Al3B5C in Amm2 / PBE / density of electronic states g(E) within roughly 0.2 eV on either side of the Fermi level 0.174 states/eV per atom
Ga3InN3Sb in P3m1, biaxially strained by +1% in the (0001) plane / rev-vdW-DF2 / density of electronic states g(E) within roughly 0.2 eV on either side of the Fermi level 0.151 states/eV per atom / strain energy per atom 2.642 meV/atom / average in-plane stress (tensile positive) 2.755 GPa
As2S3, two-dimensional (2D) nanosheet, with the lattice vectors of As2Se3 / HSE06@PBE / calculated lowest direct band-gap energy E_dir 1.361 eV
SrMnGa4O8 in Imm2 / PBE+U / total magnetic moment per atom 0.4 μ_B/atom
Cr2OTeBr2 in Pmm2 / PBE (remark: doubtful: it includes the strain energy of another functional's geometry) / formation energy from the elements -0.7 eV per atom
Fe2Co3Pt7Cu2 in P4mm / PW91 (remark: doubtful: it includes the strain energy of another functional's geometry) / formation energy from the elements -0.1 eV per atom
NbTa3Se10 in Cm / PBEsol / formation energy from the elements -0.4 eV per atom
cubic TiPbO3 / TASK / calculated lowest direct band-gap energy E_dir 2.388 eV
NbAgS3 in R3c / PBEsol (remark: doubtful: the gap is so narrow that the bands may be inverted) / directional harmonic mean hole mass ⟨1/m_h*⟩⁻¹ 0.787 m_0
α-Zr in P63/mmc / LDA / density of electronic states g(E) within roughly 0.2 eV on either side of the Fermi level 1.057 states/eV per atom / mean Fermi velocity ⟨v_F⟩ 2.927 10⁵ m/s
Bi2Sb4Te9 in P-3m1, -1.5% biaxial strain in the (0001) plane / PET-MAD-S 1.6+D3(BJ) (machine-learned potential) / strain energy per atom 2.856 meV/atom / average in-plane stress (tensile positive) -0.938 GPa
VGaO4 in Pmc21 / PET-MAD-S 1.6 (machine-learned potential) (remark: without LO-TO splitting) / highest Γ-point phonon frequency 831 cm^-1
Pb5Se2Te3 in C2/m, biaxially strained by -0.5% in the (001) plane / GFN1-xTB (tight binding) / strain energy per atom 0.798 meV/atom / average in-plane stress (tensile positive) -0.916 GPa
Sn2PI in Pmc21, (100) biaxial strain, ε_∥ = -2.25%, ε_⊥ = 0 / rev-vdW-DF2 / average nearest-neighbor distance 2.725 Å / shortest Sn nearest-neighbour distance 2.536 Å / longest Sn–X distance (X = first-shell neighbor) 2.675 Å
TaSiC2 in P63mc / PET-MAD-S 1.6 (machine-learned potential) (remark: without LO-TO splitting) / highest Γ-point phonon frequency 780 cm^-1
chalcopyrite InLiTe2 / PBE / density ρ 4.611 g/cc / average nearest-neighbor distance 2.792 Å / lattice parameter a 6.521 Å / lattice constant c 12.77 Å / avg. NN distance at the In site (4 neighbors) 2.829 Å; vs measured: density = 4.87 g/cm³ (tetragonal), a = 6.398, c = 12.46 Å